Computed values

r2SCAN gives Y2BC2 (I4/mmm, #139) a ρ(300 K) for 8 nm × 8 nm wire (r2SCAN, SOC-corrected where applicable) of 22.4 μΩ·cm, a r2SCAN Drude scattering time τ of electrons at room temperature, including any SOC correction of 10.1 fs, a phonon-limited resistivity at 77 K from the Ziman formula (r2SCAN, including any spin-orbit correction) of 2.70 μΩ·cm, a ħω_p (r2SCAN, incl. any SOC correction) of 4.06 eV, a (1/ρ)(dρ/dT) of the phonon-limited resistivity at room temperature in r2SCAN with any SOC correction of 0.445 % per K and a resistivity anisotropy ρ_max/ρ_min of 3.54.

r2SCAN+rVV10 predicts that Sc4P3S (Cmmm, #65) has an incompressibility of 106 GPa.

r2SCAN+rVV10 predicts that CuAlSnSe4 (I-4, #82) has a formation energy of -0.60 eV atom⁻¹.

Boltzmann equation in r2SCAN+U, with Cr's mass set to 69.7 predicts that spinel CoCr2O4 (Fd-3m) (temperature: 300, mass of: Cr, mass: 69.7) (remark: without scattering by spins) has a directionally averaged κ_L at room temperature from the r2SCAN+U phonon BTE with one element's mass altered of 53.45 W m⁻¹ K⁻¹, a largest eigenvalue of the κ_l tensor at room temperature (Peierls–Boltzmann equation, r2SCAN+U, mass of one species rescaled) of 53.45 W m⁻¹ K⁻¹, a r2SCAN+U BTE phonon thermal conductivity κ_ph in the direction of poorest heat conduction at room temperature, with one element's atomic mass changed of 53.45 W m⁻¹ K⁻¹, a lattice thermal conductivity anisotropy ratio κ_max/κ_min at room temperature (BTE, r2SCAN+U, one element's mass changed) of 1.00, a mean lattice thermal conductivity κ_l at room temperature with all elements monoisotopic and one assigned a different mass (Boltzmann transport, r2SCAN with a Hubbard U) of 54.00 W m⁻¹ K⁻¹ and an a-axis lattice thermal conductivity at room temperature (BTE, r2SCAN+U, atomic mass of one element modified) of 53.45 W m⁻¹ K⁻¹.

HSE06 gives PN2H (P212121, #19) a theoretical VBM–CBM gap of 6.39 eV.

r2SCAN gives Li2CdSnTe4 (I-4, #82) a r2SCAN phonon thermal conductivity in the a direction at room temperature from Boltzmann transport theory of 2.95 W m⁻¹ K⁻¹, a lattice thermal cond. κ_latt ∥ b (T = 300 K, r2SCAN, Boltzmann eq.) of 2.95 W m⁻¹ K⁻¹, a c-axis lattice thermal conductivity at room temperature from the Boltzmann transport equation with r2SCAN of 3.47 W m⁻¹ K⁻¹, a thermal-conductivity-weighted median phonon mean free path at room temperature from r2SCAN BTE calculations of 115.8 nm, a lattice contribution to the thermal conductivity at room temperature (directional average, single isotope per element, r2SCAN + BTE) of 3.17 W m⁻¹ K⁻¹ and a Γ_4ph/Γ_total of heat-carrying phonons at room temperature (r2SCAN, BTE) of 21.2 %.

r2SCAN+rVV10 predicts that AgZn2AlS4 (I-42m, #121) has a formation energy of -0.92 eV atom⁻¹.

Boltzmann equation in r2SCAN gives fluorite-type PtGa2 (Fm-3m, #225) (remark: without scattering by electrons; metallic, and in good metals electrons carry most of the heat; the lattice part leaves out scattering by electrons, so may be too high) a r²SCAN Wiedemann-Franz electronic thermal conductivity κ_el at room temperature of 67.00 W m⁻¹ K⁻¹, a ratio of κ_L in the most conductive direction to that in the least conductive at room temperature (Boltzmann transport, r²SCAN) of 1.00, a r2SCAN BTE phonon thermal conductivity κ_ph in the direction of poorest heat conduction at room temperature of 4.60 W m⁻¹ K⁻¹ and an average lattice thermal conductivity at room temperature (r2SCAN) of 4.6 W m⁻¹ K⁻¹.

AMSET without the carriers' screening of phonons (r2SCAN's bands fitted to HSE06's, with spin-orbit coupling) gives chalcopyrite CuGaTe2 (I-42d) (temperature: 300, bands: hse06, carriers: electrons, doping: 19) a S (AMSET, n_e = 10¹⁹ cm⁻³, T = 300 K) of -156 uV/K.

r2SCAN predicts that chalcopyrite NaPN2 (I-42d, #122) has an average volume per atom of 10.7 Å3/atom. When it is measured, the volume is 10.78 Å³/atom (diffraction).

HSE06 predicts that MgZnTi2O6 (R3, #146) (remark: with a line 92% as strong at 434 cm⁻¹) has a wavenumber of the most intense infrared band calculated with HSE06 of 531 1/cm.

r2SCAN predicts that the (011) surface of CrB-type HfAl (Cmcm) has an E_surf of 2.04 J/m².

r2SCAN predicts that Nd2Zr2O7 (Fd-3m, #227) has an ion-clamped dielectric constant of 4.44, a lowest optical phonon frequency at Γ of 45 1/cm and a highest zone-centre vibrational frequency including the LO shift of 752 1/cm.

r2SCAN+U with independent particles and r2SCAN+U's gap, where absorption reaches 1 per μm predicts that wolframite-type MnWO4 (remark: by direct transitions alone, 0.12 eV above the indirect gap) has a photon energy at α = 1 × 10⁴ cm⁻¹ of 2.71 eV.

HSE06 predicts that Cu2CdGeTe2S2 (C2) has a theoretical minimum direct band gap of 1.04 eV.

r2SCAN+rVV10 predicts that Mg2Ge2AsP3 (C2) has a theoretical VBM–CBM gap of 1.61 eV.